Within DFT-r2SCAN, CaMg₅Se₆ (space group C2/m, #12) is found to have a calculated smallest direct gap of 3.216 eV.
Within DFT-HSE06, In4GaAs5 (space group I-4) is found to have a calculated smallest direct gap of 0.513 eV and a hole effective mass (harmonic mean over directions) of 0.074 m0. Measurements on Ga0.2In0.8As (alloy, F-43m) find a band gap of 0.51 eV (film, 300 K, direct; epitaxial single crystal on (100) GaAs, n = 1e17-1e18 cm-3, electroreflectance).
Within DFT (LDA), ScCuOS (space group R-3m) is found to have a calculated smallest direct gap of 1.581 eV.
Within optPBE-vdW, the (110) surface of AuAlS2 (space group P2/c) (6.3 Å film) is found to have a calculated smallest direct gap of 2.371 eV.
A two-dimensional structure of ordered Hf₀.₅Ti₀.₅S₂ (space group C2/m, #12) (4 layers) was studied in HSE06+D3, where its calculated smallest direct gap equals 1.169 eV.
Ge₂AlTaO₆ (space group R3, #146) was studied in r2SCAN+rVV10, where its calculated smallest direct gap equals 2.927 eV.
Within evGW0@r2SCAN, SrAlSiH (space group P3m1, #156) is found to have a calculated smallest direct gap of 1.901 eV.
Within BLYP, the (010) surface of YNbO4 (space group P2/c) (10.8 Å film) is found to have a calculated smallest direct gap of 3.395 eV. When bulk YNbO4 (C2/c) is measured, the band gap is 4.4 eV (transmittance).
high-temperature barium metagermanate(100) (6.8 Å film) was studied in DFT-r2SCAN, where its calculated smallest direct gap equals 4.230 eV.
Within HSE12, MgZn₄Se₄Te(010) (space group Imm2, #44) (6.1 Å film) is found to have a calculated smallest direct gap of 2.742 eV.
Within DFT-HSE06, GaGe₂Sb(110) (space group I4̄2d, #122) (4.2 Å film) is found to have a calculated smallest direct gap of 0.336 eV.
Within DFT-HSE06, a sheet of SnTe (space group Pnma) (2 layers) is found to have a calculated smallest direct gap of 0.771 eV. In experiments on SnTe (ferroelectric distorted rock salt, 1 unit cell thick, Fm-3m), the band gap is 1.5 eV (few layers, film, 0.63 nm, (001) face, 4.7 K, scanning tunneling spectroscopy).
Within DFT-HSE06, double perovskite La₂ZnPtO₆(010) (8.6 Å film) is found to have a calculated smallest direct gap of 1.778 eV.
Within HISS, YSc₂N₃(100) (space group Pmmn, #59) (9.7 Å film) is found to have a calculated smallest direct gap of 2.089 eV.
MgCdHg₃S₅(112̄0) (space group R3m, #160) (8.3 Å film) was studied in HSEsol, where its calculated smallest direct gap equals 2.052 eV.
Within N12-SX, InGa₃Al₂N₆(101̄0) (space group P31m, #157) (14.5 Å film) is found to have a calculated smallest direct gap of 3.342 eV.
Within HSE06+D3, GeGaSbSe (space group P3m1, #156) (remark: doubtful: the cells may differ in a second way, such as a distortion that only some of them made, so their differences needn't come from the stated change) is found to have a calculated smallest direct gap of 1.034 eV and a hole effective mass (harmonic mean over directions) of 0.394 m0.
InGaAl₂O₆(001) (space group C2/c, #15) (5.2 Å film) was studied in HSE12s+SOC, where its calculated smallest direct gap equals 3.376 eV.
NaRaIrH₆(110) (space group F4̄3m, #216) (5.6 Å film) was studied in DFT-HSE06, where its calculated smallest direct gap equals 4.228 eV.
Within DFT-HSE06, BaAgBiTe₃(010) (space group P2₁/m, #11) (4.5 Å film) is found to have a calculated smallest direct gap of 2.033 eV.
FePTe (space group P21/c) was studied in HISS, where its calculated smallest direct gap equals 2.128 eV.
PbSnS₂ (space group P2₁/c, #14) was studied in HISS, where its calculated smallest direct gap equals 1.804 eV.
Within evGW0@r2SCAN, Sc₂O₂ClBr (space group Pmm2, #25) is found to have a calculated smallest direct gap of 7.091 eV.
A two-dimensional structure of Ag₂HfCl₆ (space group P3̄1m, #162) (3 layers) was studied in HISS+SOC, where its calculated smallest direct gap equals 4.888 eV.
Within HISS+SOC, Sr₂SnI₆ (space group C2/m, #12) is found to have a calculated smallest direct gap of 3.266 eV and a hole effective mass (harmonic mean over directions) of 1.236 m0.
Within DFT-PBEsol, the (010) surface of In2PAs (space group Cm) (4.2 Å film) is found to have a calculated smallest direct gap of 1.705 eV.
CaThI6 (space group C2/m) was studied in HISS+SOC, where its calculated smallest direct gap equals 3.758 eV.
The (010) surface of gallium orthoniobate (GaNbO₄) (space group Pnc2, #30) (7.0 Å film) was studied in DFT-r2SCAN, where its calculated smallest direct gap equals 3.510 eV.
Within SG4, Zn₂OSe(110) (space group I4̄2d, #122) (7.2 Å film) is found to have a calculated smallest direct gap of 1.323 eV.
Within HISS+SOC, Na₂TlAs(010) (space group P2₁/m, #11) (9.1 Å film) is found to have a calculated smallest direct gap of 0.888 eV.
Within HISS, BaCdOPo (space group P6₃mc, #186) is found to have a calculated smallest direct gap of 1.765 eV.
copper germanium selenide (Cu₂GeSe₃) (space group Cmc2₁, #36) was studied in HSEsol, where its calculated smallest direct gap equals 0.843 eV and its hole effective mass (harmonic mean over directions) equals 0.795 m0. In the lab, Cu2GeSe3 (Imm2) shows a band gap of 0.78 eV and a hole mass of 0.4 m_e.